LDA (VWN) predicts that a sheet of Tl2O (space group R-3m) (4 layers) has a theoretical band gap of 0.75 eV.
HSEsol predicts that a (110)-oriented NaCl surface (4.0 Å film) has a theoretical band gap of 5.78 eV. Experiment gives bulk NaCl (Fm-3m) an optical gap of 7.9 eV (lowest absorption peak).
GGA-PBEsol gives the (001) surface of KNa2SbS4 (space group I-42m) (7.8 Å film) a theoretical band gap of 2.37 eV.
HSE06@PBE predicts that a 2D slab of 6R-PbI$_2$ (space group R$\bar{3}$m, No. 166) (1 layer) has a theoretical band gap of 3.26 eV. In experiments on PbI2 (P63mc), the optical gap is 2.58 eV (nanostructure, 3 layers, 3 nm, 4 K, exciton photoluminescence peak wavelength).
HSE06@PBE gives a 2D slab of Ge$_2$SSe (space group P2$_1$/m, No. 11) (2 layers) a theoretical band gap of 1.76 eV. Experimentally, bulk Ge2SSe (alloy, Pnma) has a band gap of 1.28 eV (optical absorption).
AM05 gives SnPbCs$_2$BrCl$_5$ (space group I4mm, No. 107) a theoretical band gap of 1.27 eV.
GGA-PBEsol predicts that a (100)-oriented GaLiO$_2$ surface (space group Pna2$_1$, No. 33) (5.4 Å film) has a theoretical band gap of 3.40 eV. When bulk GaLiO2 (Pna21) is measured, the band gap is 5.6 eV (powder, optical band gap).
GGA-PBEsol predicts that a (11$\bar{2}$0)-oriented In$_3$NAs$_2$ surface (space group P3m1, No. 156) (6.0 Å film) has a theoretical band gap of 0.37 eV.
GGA-PBE predicts that a (001)-oriented TiLi$_2$F$_6$ surface (space group P4$_2$/mnm, No. 136) (4.5 Å film) has a theoretical band gap of 4.61 eV.
HSEsol predicts that a (11$\bar{2}$0)-oriented AlInAsSb surface (space group P3m1, No. 156) (6.5 Å film) has a theoretical band gap of 1.24 eV.
HSE06 predicts that a (100)-oriented tetragonal TiSrO$_3$ surface (11.0 Å film) has a theoretical band gap of 4.07 eV. In experiments on bulk TiSrO3 (perovskite, I4/mcm), the band gap is 3.26 eV (single crystal, 3 K, optical absorption).
r²SCAN predicts that a 2D slab of WS$_2$ (space group P6$_3$/mmc, No. 194) (3 layers) has a theoretical band gap of 1.26 eV. Experiment gives WS2 (P63/mmc) a band gap of 2.73 eV (monolayer, two-photon absorption).